DFT results

monoclinic Ga2AlPd3O6 [C2/m, #12] by DFT-HSE06 => electronic density of states near the Fermi level (within about 0.4 eV) 0.079 states/eV per atom, energy of mixing ΔE_mix (reference states: PdGaO2 and PdAlO2, both in space group R-3m) 4.251 meV per atom
trigonal Zr2HfS4Se2 [P-3m1, #164] by DFT-r2SCAN => CBM effective mass 0.60 m_0
orthorhombic Bi2Mg4AsPO12 [Amm2, #38] by DFT-r2SCAN => average high-frequency dielectric constant 3.375, n_avg (long-wavelength limit, mean over directions) 1.837
SnSi7 [I-42m], at 2 GPa by DFT-r2SCAN => lowest optical-branch frequency at the BZ center (negative for an imaginary mode) 113.9 1/cm, Tr(κL)/3 at room temperature 43.45 W/mK, κ_lat ⊥ c at room temperature 45.75 W/mK, κL along the c axis at room temperature 38.85 W/mK, isotopically pure lattice thermal conductivity κ_pure at room temperature, averaged over x, y and z 47.44 W/mK
GaAl3P3Sb [Cm], -3% uniaxial strain along [010] by DFT (LDA) => theoretical electronic band gap 0.00 eV
rhombohedral Ba2RbO6At [R-3, #148] by r2SCAN+D3(BJ)-ATM => V/N 18.2 Å³/atom
orthorhombic AgScBaSe3 [Cmcm, #63] by DFT-r2SCAN => average high-frequency dielectric constant 7.462, n_avg (long-wavelength limit, mean over directions) 2.732
monoclinic Sc3LuN2O3 [Cm, #8] by r2SCAN+D3(BJ)-ATM => average high-frequency dielectric constant 5.393, n_avg (long-wavelength limit, mean over directions) 2.322
MgRuO4 [Pnc2], -0.8% biaxial strain in the (001) plane by DFT-r2SCAN => electronic density of states near the Fermi level (within about 0.4 eV) 0.635 states/eV per atom, ΔE vs. the undeformed cell -0.102 meV per atom, mean in-plane stress σ∥ (positive = tensile) -0.308 GPa
cubic ZnRuBa2O6 [Fm-3m, #225] by DFT-r2SCAN (remark: not the ground state; without LO-TO splitting) => top zone-centre optical mode 715 1/cm
cubic CaSrGe [F-43m, #216] by DFT-PBEsol => V/N 33.1 Å³/atom [experiment: CaSrGe (Pnma): volume = 30.77 Å³/atom (diffraction)]
orthorhombic In2B4N3P3 [C222, #21] by DFT-HSE06 => electronic density of states near the Fermi level (within about 0.4 eV) 0.068 states/eV per atom
trigonal Ti2NbTaC2 [P3m1, #156], on the lattice of TaNbMo2C2 by TPSS => electronic density of states near the Fermi level (within about 0.2 eV) 0.920 states/eV per atom
hexagonal AlRbPH [P63mc, #186] by PET-OMat-S (machine-learned potential) => formation energy per atom -0.48 eV per atom
monoclinic Mo3Nb2Ta [P2/m, #10] by r2SCAN+SOC => electronic density of states near the Fermi level (within about 0.4 eV) 0.718 states/eV per atom
cubic PdPtZrY [F-43m, #216] by MS2 => electronic density of states near the Fermi level (within about 0.2 eV) 0.805 states/eV per atom, average electron speed at the Fermi level 4.459 10⁵ m/s
cubic NiTaSi [F-43m, #216], -1% biaxial strain in the (001) plane by HISS => theoretical electronic band gap 0.00 eV
Sr2InO3F [P4/nmm] by r2SCAN+rVV10 (remark: doubtful: it includes the strain energy of another functional's geometry) => formation energy per atom -2.89 eV per atom
tetragonal Mo3TiTa2 [P4/mmm, #123] by DFT-r2SCAN => intrinsic resistivity at 300 K 14.5 micro-ohm cm
rhombohedral LiClF2 [R-3m, #166] by TASK => CBM effective mass 1.34 m_0
epsilon-TaN [P-62m, #189], at 8 GPa by DFT-r2SCAN => V/N 11.1 Å³/atom [experiment: TaN (P-62m) at ambient pressure: volume = 11.34 Å³/atom (diffraction)]
YInCO [R-3m] by DFT-PBEsol (remark: without LO-TO splitting) => top zone-centre optical mode 576 1/cm
tetragonal PdCoMn4Ta6 [I4/mmm, #139] by DFT-PBEsol => polycrystalline transverse sound velocity 2.196 km s⁻¹, elastic Debye temperature θD 303.5 K
monoclinic In2ScYN4 [P2/m, #10] by DFT-r2SCAN => CBM effective mass 0.28 m_0
rhombohedral Zn4MgS3Se2 [R3m, #160], +3.6% uniaxial strain along [1-100], other dimensions held by PBEsol+D3(BJ) => ΔE vs. the undeformed cell 9.137 meV per atom, applied uniaxial stress (σ > 0 for tension) 3.702 GPa
ScAlN2 [R3m], +3% biaxial strain in the (0001) plane, other dimensions held by PET-OMAD-S (machine-learned potential) (remark: without LO-TO splitting) => top zone-centre optical mode 645 1/cm
GaAl2Sb3 [P3m1], at 8 GPa by PET-OMAD-S (machine-learned potential) => V/N 25.6 Å³/atom
tetragonal ZnAu2GeSe4 [I-42m, #121] by DFT-r2SCAN => V/N 24.6 Å³/atom
tetragonal Rb3CsSe2 [P-4m2, #115] by DFT-PBEsol (remark: without LO-TO splitting) => top zone-centre optical mode 107 1/cm
tetragonal Al2MgTe4 [P4/nbm, #125] by MACE-MPA-0 (machine-learned potential) => V/N 30.1 Å³/atom
tetragonal Rh2Cu [I4/mmm, #139] by DFT-PBEsol => intrinsic resistivity at 300 K 12.7 micro-ohm cm
orthorhombic Cu3Li [Pmm2, #25] by DFT-r2SCAN => λe-ph 0.238, 300 K electron mean free path 19.82 nm